Within DFT-PBEsol, NaYbS2(11-20) surface (R-3m) (5.8 Å thick film) (remark: 4f levels left out) is found to have a VBM depth below vacuum of 4.60 eV.
Within WC, the (11-20) surface of Al2PSb (P3m1) (8.2 Å film) is found to have a VBM depth below vacuum of 5.00 eV.
Within DFT-PBE, ScAlCTe(11-20) surface (R3m) (7.6 Å thick film) is found to have a VBM depth below vacuum of 4.16 eV.
Within DFT-PBE, SnGeN2(010) surface (Ima2) (7.8 Å thick film) is found to have a VBM depth below vacuum of 4.63 eV.
The (11-20) facet of zinc silicon nitride (ZnSiN2) (P3m1) (9.2 Å thick film) was studied in DFT (LDA), where its VBM depth below vacuum equals 5.49 eV.
Within HSE06@PBE, a 2D form of BiSbSeTe2 (Pm) (1L nanosheet) (remark: doubtful) is found to have a VBM depth below vacuum of 5.12 eV.
A 2D form of h-gallium monotelluride (4 ML) was studied in vdW-DF-cx, where its VBM depth below vacuum equals 4.71 eV. Experimentally, GaTe (C2/m) has an ionisation energy of 4.95 eV.
Within MS2, CsLi2Cl3(110) surface (Cmcm) (21.9 Å thick film) is found to have a VBM depth below vacuum of 7.19 eV.
Within HSE06@PBE, a sheet of ZrSnSSe3 (Cm) (2 layers) (remark: doubtful) is found to have a VBM depth below vacuum of 6.43 eV.
Within DFT (LDA), GeSiN2O(010) surface (Cc) (11.2 Å thick film) is found to have a VBM depth below vacuum of 6.87 eV.
The (101) surface of Bi2O2Se (I4/mmm) (3.7 Å film) was studied in DFT-PBEsol, where its VBM depth below vacuum equals 4.94 eV. Measurements on Bi2O2Se (I4/mmm) find an ionisation energy of 5.1 eV (n-type, valence band level).
Within optB86b-vdW, the (001) facet of titanium(IV) oxide (TiO2) (Pnma) (18.0 Å thick film) is found to have a VBM depth below vacuum of 6.76 eV. Measurements on TiO2 (P42/mnm) find an ionisation energy of 7.36 eV (single crystal, (001) face, photoelectron spectroscopy).
β-trisilicon tetranitride(0001) surface (P63/m) (4.4 Å thick film) was studied in PBE0@PBE, where its VBM depth below vacuum equals 7.14 eV.
Within DFT-HSE06, the (010) surface of CsHClF (Ima2) (6.9 Å film) is found to have a VBM depth below vacuum of 7.77 eV.
Within DFT (LDA), Hg2STe(11-20) surface (R3m) (6.6 Å thick film) is found to have a VBM depth below vacuum of 5.30 eV.
Within vdW-DF-cx, Pb2SnSe2Te(100) surface (Imm2) (8.7 Å thick film) is found to have a VBM depth below vacuum of 4.54 eV.
Within PBE+D4, a 2D form of BiGaCS (R3m) (1L nanosheet) (remark: doubtful) is found to have a VBM depth below vacuum of 6.24 eV.
The (100) surface of orthorhombic MgGeN2 (Pna21) (11.1 Å film) was studied in DFT-PBE, where its VBM depth below vacuum equals 4.83 eV.
A 2D form of 3R-MoSSe (R3m) (3 ML) was studied in r2SCAN+rVV10 (remark: doubtful), where its VBM depth below vacuum equals 4.16 eV.
A sheet of WS3 (P4/ncc) (1 layer) was studied in HSE06@PBE, where its VBM depth below vacuum equals 5.92 eV.
A sheet of Hf2TeSeS2 was studied in DFT-PBEsol, where its VBM depth below vacuum equals 5.42 eV.
Within DFT-r2SCAN, rock-salt lithium bromide(001) surface (Fm-3m) (8.3 Å thick film) is found to have a VBM depth below vacuum of 6.91 eV.
Within HSE06@PBE, SnGeO4(001) surface (I41/a) (5.4 Å thick film) is found to have a VBM depth below vacuum of 9.10 eV.
A sheet of alpha-GeSe (Pnma) (2 layers) was studied in DFT-r2SCAN, where its VBM depth below vacuum equals 4.69 eV. In the lab, GeSe (orthorhombic (GeS-type, Pnma)) shows an ionisation energy of 5.47 eV (photoemission).
Within PBE+D3+SOC, a 2D form of TlGaSeTe (P63mc) (1L nanosheet) (remark: doubtful) is found to have a VBM depth below vacuum of 4.60 eV.
Within DFT-PBE, the point defect Va(O)^0 (site 4 of 4) in a sheet of W4S3O5 (simulation box of 36 atoms) (remark: doubtful) is found to have a VBM depth below vacuum of 5.12 eV.
wurtzite cadmium(II) telluride(11-20) surface (P63mc) (11.6 Å thick film) was studied in HSE06@PBE, where its VBM depth below vacuum equals 5.80 eV. When CdTe (F-43m) is measured, the ionisation energy is 5.8 eV.
Cd2HgSTe2(010) surface (Imm2) (4.5 Å thick film) was studied in DFT-PBEsol, where its VBM depth below vacuum equals 5.27 eV.
A 2D form of rhombohedral moly disulfide (2 ML) was studied in PBE+D3(BJ) (remark: doubtful), where its VBM depth below vacuum equals 5.32 eV. In the lab, MoS2 (2H monolayer, P63/mmc) shows an ionisation energy of 6.02 eV (monolayer, UPS).
scheelite-type zirconium(IV) silicate(001) surface (7.8 Å thick film) was studied in HSE06@PBE, where its VBM depth below vacuum equals 8.72 eV.
Within DFT-PBE, a 2D form of CdI2-type platinum(IV) selenide (2 ML) is found to have a VBM depth below vacuum of 4.80 eV.
Within PBE+D3(BJ), a 2D form of indium(II) telluride (InTe) (R3m) (1L nanosheet) is found to have a VBM depth below vacuum of 5.45 eV.